formula, symmetry, method, remark, result, lab value
MgSnP2, I-42d, HSE06+D3, -, calculated least direct gap 2.26 eV; density 3.55 g/cm³; energy above competing phases 21 meV/atom, -
CaSn₂O₃, No. 62, DFT-HSE06, -, calculated least direct gap 1.96 eV, -
AlSiTe₃, No. 162, DFT-HSE06, -, calculated least direct gap 1.88 eV, -
CaGa₂N₂, No. 166, DFT-HSE06, -, calculated least direct gap 2.35 eV, -
BaHoAgSe3, Cmcm, DFT-HSE06, 4f levels left out, calculated least direct gap 2.35 eV; calculated band gap with spin-orbit coupling 1.93 eV, -
AsSe2, C2, r2SCANh, -, calculated least direct gap 2.28 eV; calculated band gap with spin-orbit coupling 2.01 eV; density 4.41 g/cm³; energy above competing phases 14 meV/atom, -
NaCd4P3, R-3m, DFT-HSE06, -, calculated least direct gap 0.65 eV, -
Li₂MgSiSe₄, No. 121, DFT-HSE06, -, calculated least direct gap 3.50 eV, -
Lu3Sb5O12, I-43m, DFT-HSE06, -, calculated least direct gap 4.24 eV, -
In₃GaO₆, No. 206, DFT-HSE06, -, calculated least direct gap 2.82 eV, -
Mg₃Se₂S, No. 36, DFT-HSE06, -, calculated least direct gap 3.85 eV; calculated band gap with spin-orbit coupling 3.77 eV; density 2.90 g/cm³; energy above competing phases 7 meV/atom, -
Cu₂ZnIn₂S₅, No. 8, DFT-HSE06, -, calculated least direct gap 1.20 eV; calculated band gap with spin-orbit coupling 1.20 eV, -
zircon-type HfSiO₄, -, DFT-HSE06, -, calculated least direct gap 7.61 eV; density 6.94 g/cm³; energy above competing phases -22 meV/atom, "density 6.97 g/cm³ (zircon type (hafnon), synthetic)"
SnS₂, No. 227, r2SCAN+rVV10, -, calculated least direct gap 1.55 eV, SnS2 (P-3m1): smallest direct gap 2.88 eV (optical measurement)
half-Heusler LuPdSb, -, DFT-HSE06, -, calculated least direct gap 1.08 eV, -
SrPrCuGaO₅, No. 9, DFT-HSE06, 4f levels left out, calculated least direct gap 3.79 eV; calculated band gap with spin-orbit coupling 3.05 eV, -
ScInS3, R3m, DFT-HSE06, -, calculated least direct gap 2.47 eV, -
Sr₂Sb₂O₇ weberite, -, DFT-HSE06, -, calculated least direct gap 3.63 eV, -
SrYGa₃O₇, No. 35, DFT-HSE06, -, calculated least direct gap 5.00 eV, -
P₂H, No. 12, optB88-vdW, -, calculated least direct gap 1.69 eV, -
Na₂S, No. 62, DFT-HSE06, -, calculated least direct gap 3.21 eV, -
CaMg₂Sb₂, No. 164, DFT-HSE06, -, calculated least direct gap 2.06 eV, -
MgZnTe₂, No. 115, DFT-HSE06, -, calculated least direct gap 2.47 eV; density 4.57 g/cm³; energy above competing phases 16 meV/atom, -
CaSb2Te4, R-3m, DFT-HSE06, -, calculated least direct gap 0.87 eV, -
Ti3GeO8, C222, DFT-HSE06, -, calculated least direct gap 4.07 eV; calculated band gap with spin-orbit coupling 4.05 eV; density 4.29 g/cm³; energy above competing phases 27 meV/atom, -
Ag₂SiSe₃, No. 14, DFT-HSE06, -, calculated least direct gap 1.77 eV, -
CdZn₄Te₅, No. 82, DFT-HSE06, -, calculated least direct gap 2.00 eV; density 5.57 g/cm³; energy above competing phases 5 meV/atom, -
Mg₂Ga₂Te₅, No. 164, r2SCANh, -, calculated least direct gap 0.88 eV; calculated band gap with spin-orbit coupling 0.62 eV; density 5.02 g/cm³; energy above competing phases 39 meV/atom, -
HfGe₂O₆, No. 136, DFT-r2SCAN, -, calculated least direct gap 3.25 eV, -
Sr₃Sn₂O₇, No. 63, r2SCANh, -, calculated least direct gap 4.22 eV; density 6.02 g/cm³; energy above competing phases 1 meV/atom, -
Zn4Te3Se, P-43m, DFT-HSE06, -, calculated least direct gap 2.09 eV, -
Ba5Si8O21, C2/c, DFT-HSE06, -, calculated least direct gap 6.30 eV, -